Simulation summary

A neutral I vacancy in a sheet of Sc2S2BrI (36-atom cell) was studied in r²SCAN+D3(BJ), where its calculated widest gap near the Fermi level equals 2.270 eV and its calculated gap between filled and empty levels equals 0.000 eV. A neutral S-on-Sn antisite (next to 3 S and 3 Te) in TiSn3S4Te4 in Cm (24-atom cell) was studied in HSE06, where its calculated widest gap near the Fermi level equals 0.225 eV and its calculated gap between filled and empty levels equals 0.225 eV. Br substituting for Cl (6-fold site) in Cs2InCl5 in P4/mmm (1 in 20) was studied in r²SCAN, where its calculated widest gap near the Fermi level equals 3.454 eV and its calculated gap between filled and empty levels equals 3.454 eV. Within PBEsol, a neutral In monovacancy (V_{In}) (site 3 of 3) in In₅KS₈ in C2/m (28-atom cell) (remark: doubtful: the cell, or its vacuum, may be too small for this result) is found to have a calculated widest gap near the Fermi level of 1.046 eV and a calculated gap between filled and empty levels of 0.071 eV. Ca on the Na site (Ca_{Na}) in Cs₂LiNaTe₂ in P-4m2 (1 in 4) was studied in HSE06, where its calculated widest gap near the Fermi level equals 2.862 eV and its calculated gap between filled and empty levels equals 0.000 eV. Zn on the Ti site (Zn_{Ti}) in geikielite (magnesium titanate) (1 in 8) was studied in HSE12s, where its calculated widest gap near the Fermi level equals 3.569 eV, its calculated gap between filled and empty levels equals 1.670 eV, its net spin moment of the cell equals 2 μB and its largest spin moment on one atom equals 0.449 μB. Experiment gives undoped MgTiO3 (geikielite, R-3) a band gap of 3.7 eV. Sn on the Mg site (Sn_{Mg}) in chalcopyrite magnesium silicon phosphide in I-42d (1 in 10) was studied in HSE06, where its calculated widest gap near the Fermi level equals 1.384 eV and its calculated gap between filled and empty levels equals 0.085 eV. When undoped MgSiP2 (chalcopyrite, I-42d) is measured, the band gap is 2.03 eV (298 K, pseudodirect, E perpendicular to c, photoconductivity). Within SOGGA, Cd on the Cu site (Cd_{Cu}) in CrCu₂GaO₄ in C2/m (1 in 8) (remark: doubtful: the moment doesn't fit the electron count, so bands are partly filled on this k-mesh) is found to have a calculated widest gap near the Fermi level of 0.703 eV and a calculated gap between filled and empty levels of 0.000 eV. Experiment gives CuGa0.5Cr0.5O2 (alloy, rhombohedral delafossite, R-3m) a band gap of 2.86 eV (film, 10 K, UV-Vis transmittance). Within HSE06, As₃Mg₂PSn₂ in C2 is found to have a calculated widest gap near the Fermi level of 1.457 eV and a calculated gap between filled and empty levels of 1.457 eV. cesium carbonate in P2₁/c was studied in DD-r²SCANH, where its calculated widest gap near the Fermi level equals 7.367 eV and its calculated gap between filled and empty levels equals 7.367 eV. Ge on the Al site (Ge_{Al}) (site 2 of 3) in Al₅As₆In in P-4m2 (20% Ge) was studied in PBEsol (remark: doubtful), where its calculated widest gap near the Fermi level equals 0.255 eV. Ru on the Fe site (Ru_{Fe}) in FePS in P2₁/c (1 in 12) was studied in HSE06 (remark: doubtful: the cell isn't fully relaxed), where its calculated widest gap near the Fermi level equals 1.383 eV and its calculated gap between filled and empty levels equals 1.383 eV. Experimentally, undoped FePS (arsenopyrite type, P21/c) has a band gap of 0.25 eV (ceramic, thermal gap, from resistivity above 500 K, resistivity vs temperature).